Relaxed structures from a DFT study of interstitial Ru in ZrSiO4 (I41/amd)

They can include metastable forms and reference structures, such as a clean host or a free molecule. Learned potentials proposed many of the starting structures, and made any amorphous part.

A periodic cell (O64RuSi16Zr16, charge +6), relaxed in r2SCAN with forces of up to 0.19 eV/Å left:
97
Lattice="6.6226 -6.6226 5.988 6.6226 6.6226 5.988 -6.6226 -6.6226 5.988" pbc="T T T"
O -1.264 -1.666 2.694
O 1.064 -1.636 2.711
Si -0.192 -2.839 3.177
Zr 3.339 1.644 3.7
O 3.266 -2.89 4.145
O 3.286 -0.445 4.134
O -0.085 -0.333 4.727
O 0.102 -2.928 4.76
Si 3.294 -1.664 5.218
Zr 0.049 -5.009 5.317
O -2.088 -4.985 5.633
O 4.561 1.72 5.639
O -4.551 -5.049 5.652
O 2.124 -4.998 5.671
O 4.593 -5.003 5.704
O 2.093 1.592 5.656
O 4.528 -1.679 6.291
O 2.069 -1.61 6.288
Zr 6.626 4.889 6.456
Zr 6.657 -1.656 6.633
Si -3.318 -5.003 6.715
Si 3.345 -4.998 6.745
Zr 0.012 -1.718 6.704
Si 3.343 1.641 6.721
O 0.019 -3.765 7.132
O 6.481 0.454 7.109
O 6.539 -6.342 7.217
O -0.01 -6.189 7.162
O 6.726 -3.731 7.193
O 6.811 3.036 7.572
O -3.323 -6.224 7.796
O 3.311 -6.229 7.803
O -3.347 -3.779 7.791
O 3.319 -3.78 7.822
O 3.434 0.439 7.822
O 3.28 2.867 7.785
Zr -3.29 -8.312 8.238
Zr 3.196 -8.298 8.195
Si -0.019 -4.962 8.215
Zr 3.292 -1.681 8.202
Si 6.717 1.515 8.244
O 1.172 -8.284 8.637
O 5.499 -2.043 8.621
O -1.203 -1.722 8.591
O 1.234 -1.687 8.608
O 7.856 -1.453 8.57
O -1.24 -8.301 8.652
Si 6.489 -3.889 8.771
Ru 6.563 -6.67 8.964
O 7.71 -5.071 9.235
O 5.374 -5.019 9.249
O -1.233 -4.99 9.277
O 1.18 -5.002 9.294
O 5.532 2.096 9.282
O 7.856 1.407 9.355
Si 0.006 -1.685 9.648
Si -0.027 -8.326 9.718
Zr 3.209 -4.983 9.73
Si 6.69 -1.548 9.659
Zr 3.282 1.646 9.722
Zr 9.976 1.609 9.74
O 3.314 -9.505 10.105
O 3.307 -7.057 10.122
O 3.282 -2.904 10.143
O 9.854 -2.905 10.105
O 3.422 -0.47 10.111
O 9.984 -0.469 10.136
O 6.795 -3.086 10.307
O 0.007 -2.924 10.749
O -0.002 -0.471 10.742
O 0.014 -9.524 10.8
O -0.016 -7.096 10.767
O 6.489 -0.499 10.819
Zr -0.033 -5.073 11.114
Zr 0.012 -11.571 11.225
Si 3.338 -8.285 11.183
Si 3.34 -1.677 11.206
Si 9.899 -1.695 11.193
Zr 6.628 -4.94 11.466
O 4.513 -4.935 11.639
O 2.015 -4.98 11.684
O 4.59 -8.282 12.221
O 8.632 -1.688 12.231
O 2.118 -8.287 12.258
O 4.56 -1.761 12.285
O 11.131 -1.73 12.275
O 2.092 -1.633 12.276
Si 3.282 -4.972 12.721
Zr 6.584 -1.588 12.802
O 6.62 -6.191 13.172
O 6.631 -3.74 13.157
O 3.364 -6.196 13.779
O 3.237 -3.762 13.809
Zr 3.347 -8.276 14.174
Si 6.629 -4.975 14.263
O 7.855 -4.972 15.306
O 5.422 -4.94 15.322

A periodic cell (O64RuSi16Zr16, charge +5, atomic moments summing to 2.8 μB), relaxed in r2SCAN with forces of up to 0.11 eV/Å left:
97
Lattice="6.6226 -6.6226 5.988 6.6226 6.6226 5.988 -6.6226 -6.6226 5.988" pbc="T T T"
Ru 1.647 0.094 1.493
O -1.197 -1.735 2.63
O 1.256 -1.435 2.659
Si -0.044 -1.613 3.76
Zr 3.438 1.697 3.816
O 3.346 -0.461 4.121
O 3.346 -2.906 4.202
O 0.083 -2.86 4.76
O -0.039 -0.376 4.79
Zr 0.032 -4.97 5.205
Si 3.313 -1.642 5.255
O -2.105 -4.871 5.528
O 2.082 1.632 5.563
O 2.073 -4.993 5.676
O 4.49 -5.016 5.654
O 4.537 1.685 5.662
O -4.626 -5.171 6.099
O 2.084 -1.643 6.303
O 4.535 -1.643 6.312
Zr 6.355 4.742 6.602
Si -3.101 -4.847 6.731
Zr 0 -1.665 6.745
Zr 6.615 -1.639 6.75
Si 3.268 1.652 6.688
Si 3.281 -4.976 6.756
O -0.062 -6.19 7.133
O -0.021 -3.755 7.138
O 6.454 -3.761 7.09
O 6.63 0.415 7.137
O 6.702 2.838 7.14
O 6.375 -6.243 7.238
O -3.082 -6.243 7.724
O 3.356 -6.191 7.829
O 3.316 -3.756 7.824
O 3.283 0.442 7.767
O 3.263 2.877 7.756
O -3.158 -3.761 7.872
Si 0.013 -4.975 8.205
Si 6.394 -4.847 8.23
Zr 3.295 -1.667 8.217
Si 6.651 1.611 8.215
Zr 3.271 -8.266 8.254
Zr -3.062 -8.502 8.358
O 1.251 -8.243 8.643
O 7.818 -1.707 8.64
O -1.13 -8.325 8.677
O 5.373 -1.691 8.672
O -1.24 -1.64 8.65
O 1.211 -1.643 8.657
O 7.92 -5.171 8.862
O 5.415 1.665 9.244
O -1.195 -5.015 9.308
O 1.221 -4.993 9.286
O 7.844 1.619 9.308
O 5.399 -4.871 9.433
Zr 3.372 1.665 9.581
Si 6.606 -1.681 9.727
Si -0.017 -1.642 9.706
Si 0.092 -8.29 9.752
Zr 3.263 -4.97 9.756
Zr 9.888 1.583 9.753
O 3.249 -9.536 10.149
O 9.893 -0.458 10.139
O 3.334 -7.076 10.156
O 3.209 -2.859 10.201
O 9.856 -2.896 10.152
O 3.33 -0.376 10.172
O 0.058 -9.519 10.796
O 0.022 -7.081 10.811
O -0.05 -2.907 10.759
O 6.67 -2.913 10.8
O -0.048 -0.462 10.842
O 6.586 -0.454 10.794
Zr -0.143 -11.549 11.145
Si 3.312 -8.304 11.222
Zr 0.029 -5.039 11.196
Si 9.824 -1.668 11.197
Si 3.337 -1.613 11.202
Zr 6.545 -4.957 11.368
O 2.074 -5.004 11.642
O 4.503 -4.956 11.706
O 2.098 -8.33 12.308
O 4.544 -8.314 12.278
O 4.492 -1.734 12.33
O 11.047 -1.703 12.271
O 8.666 -1.622 12.308
O 2.039 -1.437 12.306
Si 3.267 -5.011 12.734
Zr 6.646 -1.643 12.696
O 6.637 -6.18 13.182
O 6.654 -3.745 13.193
O 3.288 -6.208 13.812
O 3.218 -3.786 13.81
Zr 3.302 -8.262 14.2
Si 6.65 -4.971 14.261
O 5.381 -4.94 15.287
O 7.836 -4.99 15.386

A periodic cell (O64RuSi16Zr16, charge +5, atomic moments summing to 2.8 μB), relaxed in r2SCAN with forces of up to 0.12 eV/Å left:
97
Lattice="6.6226 -6.6226 5.988 6.6226 6.6226 5.988 -6.6226 -6.6226 5.988" pbc="T T T"
O 1.222 -1.671 2.621
O -1.221 -1.656 2.727
Si 0.038 -1.674 3.77
Zr 3.135 1.476 3.831
O 3.318 -2.883 4.16
O 3.26 -0.489 4.203
O 0.084 -0.416 4.802
O 0.027 -2.863 4.888
Zr -0.001 -5.012 5.083
Si 3.288 -1.717 5.27
O 4.502 -4.982 5.636
O 2.041 -4.918 5.643
O 4.517 1.638 5.619
O -2.034 -4.952 5.67
O -4.508 -4.903 5.7
O 2.073 1.665 5.664
O 2.079 -1.692 6.337
O 4.528 -1.67 6.287
Si -3.26 -4.972 6.721
Si 3.279 -4.969 6.705
Zr 6.583 -1.69 6.692
Zr 0.038 -1.509 6.701
Si 3.321 1.673 6.731
Zr 6.465 5.052 6.884
O 0.05 -6.166 7.026
O 6.583 -3.741 7.129
O 6.667 0.44 7.139
O 6.601 2.906 7.054
O 6.662 -6.171 7.193
O -0.167 -3.622 7.596
O -3.4 -6.165 7.826
O 3.281 -6.203 7.76
O 3.271 -3.755 7.781
O -3.071 -3.687 7.833
O 3.318 0.447 7.781
O 3.304 2.896 7.791
Zr 3.26 -8.273 8.233
Si 0.095 -5.16 8.231
Si 6.605 -4.928 8.225
Zr 3.382 -1.642 8.183
Si 6.62 1.706 8.166
Zr -3.252 -8.274 8.316
O 1.196 -8.256 8.601
O -1.218 -8.23 8.644
O 7.831 -1.743 8.646
O 5.428 -1.639 8.575
O -1.367 -1.423 8.576
O 1.286 -1.527 8.715
Ru -1.485 -3.182 9
O 5.407 1.707 9.244
O 7.836 1.7 9.246
O -1.243 -5.158 9.259
O 1.231 -5.122 9.33
O 5.407 -4.996 9.3
O 7.828 -4.849 9.297
Si 0.011 -8.302 9.704
Zr 3.348 -4.97 9.672
Si 6.588 -1.679 9.693
Zr 3.306 1.688 9.697
Zr 9.932 1.693 9.732
O 3.483 -2.872 10.05
O 3.294 -9.485 10.129
O 3.304 -7.038 10.113
O 3.41 -0.396 10.105
O 9.851 -0.434 10.096
O 10.178 -2.893 10.153
Si 0.74 -1.564 10.204
O -0.164 -2.975 10.412
O 6.584 -0.451 10.739
O 0.001 -9.512 10.772
O -0.019 -7.094 10.795
O 6.529 -2.867 10.795
O -0.173 -0.434 10.854
Si 3.371 -1.659 11.099
Zr -0.022 -11.571 11.224
Si 3.328 -8.255 11.172
Zr 6.568 -4.931 11.23
Si 9.936 -1.596 11.214
Zr 0.038 -5.097 11.269
O 2.082 -4.85 11.597
O 4.521 -4.922 11.635
O 1.757 -1.765 11.565
O 2.074 -8.224 12.235
O 8.676 -1.722 12.206
O 4.53 -8.213 12.262
O 11.119 -1.618 12.322
O 4.351 -1.612 12.359
Si 3.289 -4.823 12.669
Zr 6.606 -1.681 12.669
O 6.605 -6.144 13.127
O 6.609 -3.724 13.149
O 3.254 -6.045 13.746
O 3.25 -3.632 13.756
Zr 3.107 -8.001 14.05
Si 6.611 -4.941 14.232
O 7.824 -5.004 15.312
O 5.369 -4.93 15.27

A periodic cell (O64RuSi16Zr16, charge +4, atomic moments summing to 1.9 μB), relaxed in r2SCAN with forces of up to 0.15 eV/Å left:
97
Lattice="6.6226 -6.6226 5.988 6.6226 6.6226 5.988 -6.6226 -6.6226 5.988" pbc="T T T"
Ru 1.581 0.186 1.514
O -1.24 -1.74 2.657
O 1.235 -1.473 2.688
Si -0.043 -1.662 3.74
Zr 3.445 1.7 3.797
O 3.306 -2.88 4.186
O 3.327 -0.434 4.15
O 0.062 -2.912 4.757
O -0.026 -0.477 4.859
Zr 0.034 -4.981 5.203
Si 3.299 -1.64 5.253
O -2.083 -4.897 5.554
O 2.066 1.643 5.586
O 2.073 -4.972 5.687
O 4.488 -4.964 5.662
O 4.526 1.703 5.666
O -4.606 -5.115 6.079
O 2.079 -1.658 6.317
O 4.522 -1.638 6.307
Zr 6.379 4.839 6.619
Zr 6.615 -1.576 6.71
Si 3.265 1.66 6.698
Si 3.291 -4.974 6.768
Si -3.095 -4.872 6.762
Zr 0 -1.707 6.756
O 6.371 -6.323 7.054
O -0.01 -3.767 7.133
O 6.618 0.475 7.103
O -0.031 -6.181 7.176
O 6.697 2.883 7.172
O 6.509 -3.667 7.25
O -3.026 -6.204 7.778
O 3.27 -6.215 7.807
O 3.356 -3.762 7.847
O 3.264 0.444 7.774
O 3.267 2.87 7.783
O -3.148 -3.724 7.855
Si 0.033 -4.952 8.236
Zr 3.291 -1.656 8.223
Si 6.648 1.642 8.217
Zr -3.173 -8.403 8.333
Zr 3.282 -8.278 8.256
O -1.232 -1.669 8.636
O 5.374 -1.541 8.627
O 7.847 -1.476 8.582
O -1.176 -8.331 8.721
O 1.224 -8.272 8.685
Si 6.551 -4.262 8.719
O 1.216 -1.677 8.654
O 7.956 -5.14 8.948
O -1.17 -4.963 9.332
O 1.244 -4.955 9.303
O 5.421 1.621 9.265
O 7.839 1.579 9.318
O 5.405 -5.148 9.38
Si 6.632 -1.606 9.626
Zr 3.354 1.658 9.617
Si -0.016 -1.643 9.699
Si 0.049 -8.301 9.79
Zr 3.302 -4.984 9.75
Zr 9.914 1.624 9.755
O 6.731 -3.22 10.081
O 9.823 -2.875 10.127
O 3.261 -9.542 10.166
O 3.323 -7.079 10.155
O 3.272 -2.853 10.201
O 3.324 -0.383 10.177
O 9.898 -0.435 10.166
O 0.013 -7.051 10.803
O -0.045 -2.876 10.777
O -0.06 -0.425 10.762
O 0.036 -9.506 10.864
O 6.589 -0.627 10.888
Si 3.315 -8.303 11.223
Zr 0.038 -4.976 11.219
Si 9.805 -1.668 11.204
Si 3.332 -1.609 11.231
Zr -0.13 -11.572 11.256
Zr 6.55 -5.13 11.391
O 2.096 -4.988 11.647
O 4.526 -4.924 11.707
O 2.106 -8.302 12.302
O 4.551 -8.296 12.275
O 4.526 -1.751 12.331
O 8.605 -1.713 12.286
O 11.022 -1.712 12.279
O 2.045 -1.427 12.312
Si 3.284 -4.966 12.744
Zr 6.616 -1.597 12.843
O 6.646 -3.747 13.125
O 6.628 -6.187 13.229
O 3.346 -6.171 13.814
O 3.215 -3.745 13.815
Zr 3.321 -8.235 14.193
Si 6.645 -4.929 14.279
O 5.391 -4.885 15.31
O 7.84 -4.938 15.388

A periodic cell (O64RuSi16Zr16, charge +4, atomic moments summing to 1.9 μB), relaxed in r2SCAN with forces of up to 0.15 eV/Å left:
97
Lattice="6.6226 -6.6226 5.988 6.6226 6.6226 5.988 -6.6226 -6.6226 5.988" pbc="T T T"
O 1.214 -1.67 2.622
O -1.226 -1.652 2.726
Si 0.032 -1.67 3.776
Zr 3.181 1.525 3.819
O 3.313 -2.873 4.169
O 3.254 -0.472 4.206
O 0.076 -0.415 4.808
O 0.022 -2.866 4.884
Zr -0.003 -5.001 5.102
Si 3.284 -1.697 5.275
O 4.505 -4.97 5.639
O 4.525 1.648 5.624
O -2.044 -4.973 5.662
O -4.514 -4.919 5.686
O 2.042 -4.908 5.651
O 2.082 1.67 5.661
O 2.079 -1.684 6.348
O 4.534 -1.661 6.287
Si -3.27 -4.98 6.717
Si 3.281 -4.963 6.707
Zr 6.607 -1.685 6.706
Zr 0.014 -1.517 6.74
Si 3.322 1.676 6.728
Zr 6.454 5.049 6.876
O 0.066 -6.186 7.028
O 6.595 -3.743 7.133
O 6.664 0.45 7.138
O 6.604 2.91 7.06
O 6.66 -6.173 7.193
O -0.154 -3.664 7.551
O -3.413 -6.174 7.816
O 3.287 -6.198 7.76
O 3.283 -3.754 7.787
O -3.088 -3.693 7.797
O 3.324 0.452 7.78
O 3.304 2.897 7.792
Zr 3.254 -8.27 8.229
Si 0.089 -5.175 8.236
Si 6.618 -4.932 8.23
Zr 3.385 -1.641 8.181
Si 6.621 1.71 8.171
Zr -3.26 -8.264 8.327
O -1.359 -1.394 8.527
O 1.194 -8.259 8.607
O -1.22 -8.238 8.65
O 7.843 -1.721 8.646
O 5.436 -1.641 8.578
O 1.295 -1.534 8.723
Ru -1.477 -3.228 8.973
O 5.407 1.71 9.247
O -1.244 -5.244 9.251
O 1.237 -5.12 9.328
O 5.412 -4.995 9.3
O 7.839 -4.862 9.3
O 7.831 1.708 9.255
Si 0.009 -8.302 9.71
Zr 3.349 -4.969 9.677
Si 6.604 -1.672 9.691
Zr 3.307 1.684 9.696
Zr 9.928 1.693 9.73
O 3.284 -9.485 10.127
O 3.292 -7.038 10.109
O 3.486 -2.872 10.054
O 10.111 -2.883 10.149
O 3.419 -0.399 10.1
O 9.845 -0.409 10.118
Si 0.699 -1.575 10.191
O -0.18 -2.979 10.422
O 6.584 -0.445 10.74
O 0.006 -9.513 10.777
O -0.002 -7.099 10.805
O 6.539 -2.864 10.792
O -0.185 -0.429 10.853
Si 3.354 -1.657 11.099
Zr -0.023 -11.572 11.224
Si 3.318 -8.254 11.173
Zr 6.585 -4.938 11.227
Si 9.923 -1.605 11.202
Zr 0.037 -5.09 11.258
O 4.525 -4.923 11.639
O 2.086 -4.849 11.599
O 1.741 -1.756 11.553
O 4.537 -8.209 12.235
O 8.672 -1.711 12.219
O 2.086 -8.226 12.251
O 11.108 -1.622 12.32
O 4.334 -1.614 12.361
Si 3.292 -4.831 12.677
Zr 6.604 -1.68 12.665
O 6.621 -6.135 13.122
O 6.612 -3.72 13.148
O 3.248 -6.048 13.753
O 3.248 -3.632 13.759
Zr 3.177 -8.029 14.082
Si 6.61 -4.939 14.229
O 7.823 -5.002 15.309
O 5.37 -4.919 15.268

A periodic cell (O64RuSi16Zr16, charge +1, atomic moments summing to 1 μB), relaxed in r2SCAN with forces of up to 0.15 eV/Å left:
97
Lattice="6.6226 -6.6226 5.988 6.6226 6.6226 5.988 -6.6226 -6.6226 5.988" pbc="T T T"
O -1.241 -1.733 2.674
O 1.21 -1.686 2.688
Si -0.033 -1.68 3.752
Zr 3.351 1.664 3.763
O 3.311 -0.445 4.138
O 3.318 -2.889 4.172
O 0.011 -2.889 4.823
O -0.035 -0.434 4.792
Zr 0.025 -4.978 5.217
Si 3.302 -1.654 5.232
O 4.498 -4.958 5.633
O -2.051 -4.873 5.578
O 2.082 1.63 5.632
O 2.081 -4.987 5.661
O 4.52 1.648 5.661
O -4.513 -4.985 5.755
O 2.08 -1.653 6.299
O 4.523 -1.648 6.301
Si 3.298 -4.977 6.733
Si -3.17 -4.887 6.713
Zr -0.009 -1.666 6.739
Zr 6.613 -1.651 6.726
Si 3.289 1.64 6.723
Zr 6.539 4.877 6.705
O 6.541 -3.744 7.128
O 6.624 0.415 7.149
O 6.626 2.836 7.14
O -0.021 -6.191 7.153
O 6.241 -6.187 7.213
O -0.006 -3.753 7.164
Ru -4.978 -6.423 7.473
O -2.95 -6.188 7.748
O 3.315 -6.193 7.808
O 3.3 -3.755 7.797
O -3.245 -3.743 7.836
O 3.294 0.425 7.8
O 3.276 2.859 7.795
Zr 3.295 -8.287 8.233
Si -0.003 -4.975 8.228
Zr 3.302 -1.671 8.22
Si 6.623 1.628 8.221
Zr -3.243 -8.37 8.25
Si 6.469 -4.889 8.252
O 7.831 -1.674 8.648
O -1.192 -8.321 8.656
O 1.229 -8.271 8.653
O 1.215 -1.653 8.661
O 5.392 -1.676 8.656
O -1.228 -1.647 8.659
O 7.804 -4.975 9.224
O -1.205 -4.959 9.327
O 1.214 -4.987 9.299
O 5.397 1.639 9.271
O 7.838 1.638 9.298
O 5.346 -4.875 9.382
Si 0.02 -8.293 9.729
Zr 3.272 -4.98 9.744
Si -0.007 -1.654 9.729
Si 6.615 -1.672 9.727
Zr 3.322 1.645 9.691
Zr 9.92 1.635 9.73
O 3.288 -2.891 10.132
O 3.267 -9.519 10.152
O 3.314 -7.073 10.155
O 9.9 -2.889 10.155
O 3.328 -0.437 10.172
O 9.92 -0.449 10.155
O 0.016 -9.514 10.794
O -0.003 -7.072 10.795
O -0.027 -2.89 10.786
O 6.648 -2.893 10.799
O -0.016 -0.445 10.822
O 6.603 -0.448 10.794
Zr -0.058 -11.582 11.2
Si 3.302 -8.296 11.223
Zr -0.001 -4.986 11.215
Si 3.327 -1.686 11.208
Si 9.897 -1.67 11.222
Zr 6.593 -4.976 11.261
O 2.08 -4.986 11.652
O 4.52 -4.982 11.678
O 2.086 -8.299 12.302
O 4.526 -8.301 12.292
O 2.085 -1.71 12.27
O 4.537 -1.732 12.286
O 11.109 -1.7 12.294
O 8.688 -1.649 12.298
Si 3.295 -4.995 12.729
Zr 6.622 -1.664 12.718
O 6.625 -6.197 13.152
O 6.643 -3.761 13.157
O 3.293 -6.209 13.8
O 3.292 -3.787 13.811
Zr 3.306 -8.271 14.221
Si 6.63 -4.981 14.228
O 5.398 -4.974 15.29
O 7.835 -4.992 15.321

A periodic cell (O168RuSi42Zr42, charge +2), relaxed in r2SCAN:
253
Lattice="-13.2452 0 5.988 -6.6226 -13.2452 0 3.3113 3.3113 14.9701" pbc="T T T"
O -4.53 -8.297 0.336
Si -3.31 -4.957 0.746
O -6.752 -10.345 1.125
O -6.972 -12.811 1.22
O -9.923 -12.805 1.821
O -3.306 -6.176 1.82
O -3.319 -3.741 1.823
Si -6.798 -11.494 2.234
Si -6.624 -4.956 2.253
Zr -3.35 -1.657 2.253
O -7.843 -8.284 2.679
O -5.405 -8.296 2.66
O -1.223 -1.708 2.662
O -5.417 -1.644 2.676
O -12.028 -11.594 3.311
O -7.842 -4.96 3.326
O -5.403 -4.966 3.323
O -7.863 -11.48 3.41
Si -6.617 -8.287 3.744
Zr -9.933 -4.974 3.748
Zr -3.313 -4.958 3.747
Si -6.636 -1.657 3.747
Zr -9.968 -11.58 3.758
O -9.95 -9.501 4.168
O -9.937 -7.061 4.17
O -3.317 -7.055 4.165
O -9.97 -2.863 4.181
O -3.315 -2.868 4.165
O -3.294 -0.429 4.166
O -13.232 -9.509 4.81
O -6.569 -9.527 4.8
O -13.247 -7.074 4.812
O -6.621 -7.073 4.82
O -6.617 -2.875 4.819
O -6.639 -0.435 4.819
O -0.027 -0.4 4.792
Zr -13.215 -11.589 5.224
Si -9.936 -8.282 5.241
Zr -13.246 -5.006 5.223
Zr -6.617 -4.972 5.242
Si -3.296 -1.651 5.239
Si -9.908 -1.639 5.234
Zr -6.665 -11.586 5.307
O -15.319 -11.483 5.573
O -11.155 -11.599 5.671
O -8.725 -11.595 5.696
O -11.157 -4.974 5.667
O -8.714 -4.971 5.666
O -4.527 -4.969 5.664
O -2.089 -4.962 5.661
O -17.818 -11.695 5.958
O -15.337 -8.288 6.304
O -11.152 -8.285 6.316
O -8.707 -8.299 6.304
O -4.535 -8.265 6.32
O -8.709 -1.71 6.322
O -2.071 -1.657 6.305
O -11.178 -1.576 6.293
O -4.516 -1.646 6.309
Si -16.385 -11.495 6.748
Zr -13.242 -8.289 6.738
Zr -6.621 -8.268 6.744
Si -9.934 -4.994 6.734
Si -3.307 -4.967 6.737
Zr -13.384 -1.762 6.68
Zr -6.582 -1.666 6.732
Si -9.946 -11.599 6.76
O -13.251 -10.382 7.162
O -6.626 -10.377 7.168
O -13.247 -6.203 7.157
O -6.624 -6.188 7.162
O -13.233 -3.774 7.156
O -6.61 -3.75 7.161
O -6.637 0.432 7.162
O 0.003 0.439 7.169
Ru -11.591 0.113 7.486
O -9.944 -10.377 7.82
O -9.929 -6.205 7.81
O -3.308 -6.186 7.813
O -9.944 -3.774 7.814
O -3.305 -3.747 7.808
O -9.587 0.433 7.763
O -3.313 0.424 7.82
O -16.43 -10.346 7.858
Si -13.222 -11.597 8.239
Zr -9.934 -8.294 8.234
Zr -3.314 -8.271 8.237
Zr -16.55 -8.238 8.239
Si -13.243 -4.994 8.237
Si -6.618 -4.969 8.237
Zr -3.285 -1.663 8.24
Zr -9.793 -1.763 8.293
Si -0.002 1.654 8.251
O -14.465 -8.276 8.661
O -12.026 -8.288 8.657
O -7.841 -8.283 8.655
O -5.401 -8.278 8.664
O -7.775 -1.691 8.671
O -5.364 -1.653 8.658
O -1.201 -1.659 8.656
O -11.999 -1.577 8.679
O -18.61 -11.695 9.014
O -14.428 -11.581 9.34
O -12.008 -11.6 9.309
O -14.463 -4.968 9.304
O -12.02 -4.974 9.303
O -7.843 -4.961 9.304
O -5.4 -4.973 9.309
O -1.223 1.651 9.313
O 1.218 1.658 9.314
Si -13.243 -8.281 9.731
Si -6.624 -8.28 9.731
Zr -9.928 -5.004 9.745
Zr -3.309 -4.964 9.731
Si 0.016 -1.656 9.732
Si -13.269 -1.639 9.738
Zr -3.307 1.645 9.741
Zr -16.471 -11.558 9.767
Si -6.559 -1.661 9.75
O -9.897 -0.438 10.136
O -16.574 -9.494 10.169
O -9.935 -9.508 10.156
O -9.937 -7.071 10.154
O -3.281 -7.058 10.17
O -9.898 -2.882 10.169
O -3.3 -2.878 10.158
O -3.294 -0.442 10.162
O -13.245 -9.499 10.806
O -6.625 -9.498 10.805
O -13.244 -7.058 10.8
O -6.629 -7.061 10.805
O -13.209 -2.862 10.791
O -6.587 -2.878 10.817
O -6.598 -0.434 10.808
O 0.013 -0.438 10.803
Si -16.564 -8.266 11.236
Si -9.944 -8.29 11.226
Si -3.287 -8.279 11.237
Zr -13.243 -4.973 11.224
Zr -6.618 -4.968 11.232
Si -3.3 -1.661 11.233
Si -9.917 -1.645 11.234
Zr -6.598 1.657 11.245
Zr -0.008 1.653 11.23
O -17.785 -11.595 11.597
O -11.149 -4.968 11.646
O -2.087 -4.955 11.647
O -15.349 -11.577 11.655
O -8.712 -4.977 11.65
O -4.528 -4.967 11.653
O -4.529 1.652 11.655
O -2.094 1.656 11.658
O 2.085 1.666 11.65
O -15.341 -8.275 12.3
O -11.162 -8.281 12.296
O -8.726 -8.281 12.298
O -4.524 -8.272 12.299
O -4.52 -1.656 12.307
O -2.083 -1.661 12.306
O -11.151 -1.637 12.284
O -8.702 -1.644 12.305
Si -16.586 -11.585 12.717
Zr -13.25 -8.276 12.717
Zr -6.653 -8.275 12.709
Si -9.932 -4.965 12.723
Si -3.305 -4.955 12.717
Zr -13.232 -1.665 12.732
Zr -6.609 -1.658 12.735
Zr 0 -1.663 12.724
Si -3.313 1.656 12.73
O -6.644 -10.369 13.148
O -13.245 -6.184 13.143
O -6.624 -6.187 13.149
O -13.238 -3.746 13.141
O -0.031 0.432 13.141
O -13.252 -10.37 13.151
O -6.627 -3.747 13.15
O -6.63 0.438 13.15
O -16.592 -10.366 13.788
O -9.949 -10.369 13.796
O -9.937 -6.183 13.795
O -3.296 -6.184 13.784
O -9.933 -3.74 13.789
O -3.305 -3.746 13.802
O -9.96 0.44 13.786
O -3.318 0.437 13.801
Zr -9.945 -8.276 14.213
Zr -3.401 -8.247 14.186
Si -13.242 -4.966 14.218
Si -6.626 -4.966 14.221
Zr -9.923 -1.654 14.222
Zr -3.307 -1.646 14.222
Si -6.637 1.656 14.222
Si -0.061 1.651 14.207
O -14.47 -8.281 14.636
O -12.028 -8.278 14.639
O -7.864 -8.282 14.643
O -5.444 -8.266 14.614
O -12.014 -1.656 14.641
O -1.217 -1.656 14.647
O -7.838 -1.65 14.652
O -5.399 -1.652 14.652
O -14.461 -4.964 15.291
O -12.025 -4.965 15.292
O -7.843 -4.967 15.296
O -5.404 -4.958 15.293
O 1.155 1.623 15.285
O -7.857 1.655 15.295
O -5.422 1.655 15.3
O -1.258 1.663 15.297
Si -13.25 -8.281 15.699
Si -6.65 -8.277 15.714
Zr -9.934 -4.964 15.713
Zr -3.32 -4.925 15.713
Si -6.619 -1.654 15.724
Zr -9.943 1.658 15.717
Zr -3.337 1.657 15.718
O -9.935 -9.501 16.133
O -9.926 -7.055 16.132
O -9.931 -2.873 16.14
O -3.311 -2.864 16.15
O -9.929 -0.43 16.146
O -3.314 -0.428 16.149
O -16.534 -9.498 16.154
O -13.252 -9.496 16.783
O -13.247 -7.066 16.783
O -6.621 -7.062 16.79
O -13.235 -2.877 16.791
O -6.619 -2.872 16.798
O -6.625 -0.434 16.801
Si -9.925 -8.278 17.192
Zr -13.249 -4.958 17.206
Zr -6.628 -4.962 17.214
Si -9.932 -1.656 17.213
Zr -6.634 1.647 17.21
O -11.162 -4.987 17.644
O -8.717 -4.969 17.634
O -8.714 1.673 17.656
O -4.549 1.654 17.651
O -15.332 -8.289 18.344
O -11.146 -8.282 18.256
O -11.152 -1.667 18.287
O -8.715 -1.658 18.291
Zr -13.207 -8.274 18.644
Si -9.935 -4.98 18.706
Si -9.945 1.665 18.709
O -13.246 -3.763 19.134
O -13.299 -6.217 19.153
O -6.595 2.911 19.161
O -9.966 0.427 19.772
O -9.968 2.872 19.807
Si -13.253 -4.978 20.209
O -12.021 -1.648 20.634
